La2CdSnO6 (001) (P21/c, #14), 12.0 Å film
functional: DFT-PBEsol
E_vac − E_CBM: 3.62 eV

ordered Si0.5Ge0.5 (001) (Pmma, #51), 16.5 Å film, hydrogen-capped
functional: MS2
E_vac − E_CBM: 3.72 eV

romarchite (SnO), nanosheet, 3 layers
functional: PBE+D3
E_vac − E_CBM: 3.58 eV
experiment: SnO (P4/nmm): electron affinity 3.8 eV (printed film about 4 nm thick, UPS)

ordered Hf0.5Zr0.5Se2 (C2/m, #12), nanosheet, 2 layers
functional: HSE06@PBE
E_vac − E_CBM: 4.78 eV

ZrO2, (010) thin film, about 8 Å thick
functional: TPSS
E_vac − E_CBM: 1.42 eV

rock-salt NaCl (Fm-3m), (001) surface, 5.6 Å film
functional: vdW-DF-cx
E_vac − E_CBM: 1.14 eV
experiment: NaCl (Fm-3m): electron affinity 0.8 eV (published photoelectric threshold minus luminescence-excitation gap)

β-Si3N4 (0001), 4.4 Å film
functional: DFT-PBEsol
E_vac − E_CBM: 4.75 eV
experiment: Si3N4 (amorphous): electron affinity 2.1 eV

Mg4ZnO5 (C2/m), (100) surface, 8.6 Å film
functional: DFT (LDA)
E_vac − E_CBM: 4.74 eV

tetragonal BaO2 (I4/mmm), (001) surface, 6.8 Å film
functional: HSE06@PBE
E_vac − E_CBM: 1.49 eV

Hf2Zr2S5Se3 (Cm, #8), nanosheet, 2 layers
functional: DFT (LDA)
E_vac − E_CBM: 5.65 eV

2H-GaSb (10-10), 14.9 Å film
functional: DFT (LDA)
E_vac − E_CBM: 4.08 eV
experiment: GaSb (zinc blende, F-43m): electron affinity 4.06 eV

3R-MoS2, nanosheet, 1 layer
functional: PBE+D3(BJ)
E_vac − E_CBM: 4.16 eV
experiment: MoS2 (P63/mmc): electron affinity 4 eV

In3PAs2 (11-20) (P3m1, #156), 4.3 Å film
functional: DFT-PBE
E_vac − E_CBM: 3.38 eV

InYAl2N4 (11-20) (P3m1, #156), 6.8 Å film
functional: PBE0@PBE
E_vac − E_CBM: 2.49 eV

2H-SiC (10-10) (P63mc, #186), 8.0 Å film, hydrogen-capped
functional: RPBE
E_vac − E_CBM: 1.93 eV

Bi2S3 (R-3m, #166), nanosheet, 3 layers
functional: r²SCAN+D3(BJ)
E_vac − E_CBM: 5.24 eV

CuPt-ordered Ga0.5In0.5As (11-20), 6.2 Å film
functional: DFT-PBEsol
E_vac − E_CBM: 4.71 eV

PbSnSe2 (11-20) (R-3m, #166), 8.7 Å film
functional: DFT (r2SCAN)
E_vac − E_CBM: 3.51 eV

ThOSe (100) (P4/nmm, #129), 8.0 Å film
functional: DFT (r2SCAN)
E_vac − E_CBM: 2.68 eV

rutile (TiO2), (001) slab, 7.4 Å film
functional: PBE+U
E_vac − E_CBM: 3.64 eV
experiment: TiO2 (rutile, P42/mnm): electron affinity 4 eV (single crystal, vacuum-reduced n-type, derived using Au work function 4.9 eV, Au Schottky barrier height)

quartz-type GeO2 (0001), 15.2 Å film
functional: DFT-PBEsol
E_vac − E_CBM: 4.91 eV

corundum-type Ga2O3 (0001), 9.1 Å film
functional: DFT-PBE
E_vac − E_CBM: 4.23 eV
experiment: Ga2O3 (C2/m): electron affinity 4 eV

hexagonal-diamond Ge (11-20) (P63/mmc, #194), 6.0 Å film, hydrogen-capped
functional: PBEsol+D3(BJ)
E_vac − E_CBM: 2.73 eV

InGa2N3 (100) (Cmc21, #36), 5.0 Å film
functional: HSE06@PBE
E_vac − E_CBM: 4.52 eV